At the rSCAN level, Cd1 Mg3 Se6 Zn2 (space group P3m1, trigonal) shows a calculated band gap of 1.70 eV.
At the RS-DDH level, Be1 Se3 Te2 Zn4 (space group Imm2, orthorhombic) (-1% uniaxial strain along [010]) shows a calculated band gap of 2.30 eV.
At the r²SCAN level, Hf1 Mo1 N4 Zr2 (space group Pmmm, orthorhombic) shows a calculated band gap of 0.00 eV.
According to LDA, Al3NPAs (space group Imm2) (at 5 GPa) has a calculated band gap of 0.59 eV.
At the r2SCAN+SOC level, Ag1 La1 Mo2 O8 (space group I-4, tetragonal) shows a calculated band gap of 2.67 eV.
According to HSE12s+SOC, W3VC2Si2 (space group P3m1) has a calculated band gap of 0.00 eV.
At the LDA level, F1 Na3 Te1 (space group Pm-3m, cubic) shows a calculated band gap of 2.26 eV.
At the evGW0@PBEsol level, Ba1 H1 I1 O1 (space group P63mc, hexagonal) (at 1.5 GPa) shows a calculated band gap of 6.19 eV.
According to evGW0@r2SCAN, B1 N1 (space group Fmm2, orthorhombic) (at 1 GPa) has a calculated band gap of 5.02 eV. In experiments on B1 N1 (hexagonal, P63/mmc) at ambient pressure, the band gap is 6.5 eV (approximate).
At the PBE0+SOC level, Cd1 Mg4 Se5 (space group R3m, rhombohedral) shows a calculated band gap of 3.17 eV.
According to MS2, Ag1 F6 Ga1 Tl2 (space group P-3m1, trigonal) has a calculated band gap of 3.35 eV.
According to r²SCAN, TiSnS2Se2 (space group Imm2) (on the lattice of ZrSnS2Se2) has a calculated band gap of 0.27 eV.
At the HSE level, BaRh2GaAs (space group I4mm) (+1% biaxial strain in the (100) plane) shows a calculated band gap of 0.00 eV.
At the DD-r2SCANH level, O8 Si3 Sn1 (space group Cmmm, orthorhombic) (on the lattice of GeSi3O8) shows a calculated band gap of 8.34 eV.
According to HSE, Ge5 Si3 (space group R3m, rhombohedral) has a calculated band gap of 1.07 eV.
At the AM05 level, Bi2 Mg6 N1 P1 (space group Fm-3m, cubic) shows a calculated band gap of 0.33 eV.
According to BEEF-vdW, Ag1 Eu1 F1 S1 (space group P4/nmm, tetragonal) has a calculated band gap of 0.00 eV.
At the HSE03 level, Hg7S5Te2 (space group R3m) (on the lattice of Cd7S5Te2) shows a calculated band gap of 0.00 eV.
At the DD-RSH-CAM level, La1 O6 Pb1 Sb1 (space group P312, trigonal) shows a calculated band gap of 5.03 eV.
At the HSE level, MgZn3O4 (space group I-42m) (-0.5% uniaxial strain along [100]) shows a calculated band gap of 3.04 eV. In experiments on MgZn3O4 (alloy, P63mc), the band gap is 3.83 eV (film, optical absorption).
According to LDA, In2 K3 Rb1 Sb2 (space group Pm, monoclinic) (on the lattice of K3RbAg2Sb2) has a calculated band gap of 0.00 eV.
At the HSE level, Ba1 Co1 Rh1 Sb2 (space group I-4m2, tetragonal) shows a calculated band gap of 0.00 eV.
At the r²SCAN level, Ge1 O4 Pt1 (space group Cmmm, orthorhombic) (on the lattice of SnPtO4) (remark: doubtful) shows a calculated band gap of 0.00 eV.
According to HSE, O1 S3 Y4 (space group Cmmm, orthorhombic) has a calculated band gap of 0.00 eV.